DFT results

Calculations on CsSc(SeO₃)₂ (space group Pnma) with HSE06 yield a calculated bandgap energy of 5.88 eV. Measurements on CsSc(SeO3)2 (Pnma) find an optical gap of 5.2 eV (298 K, UV-vis diffuse reflectance).